Calculated properties

Formula & Space group & System & Method & Result & lab value \\
\hline
indium antimonide & Pmmn & +1% (100) biaxial strain & PBE & longest Sb bond length in the first coordination shell 3.104 Å; strain perpendicular to the (100) plane -0.975 % & - \\
AlCsSiO4 & P6_3 & - & PBEsol & atomic volume 16.1 Å³/atom & AlCsSiO4 (Pna21): volume 16.22 Å³/atom (diffraction) \\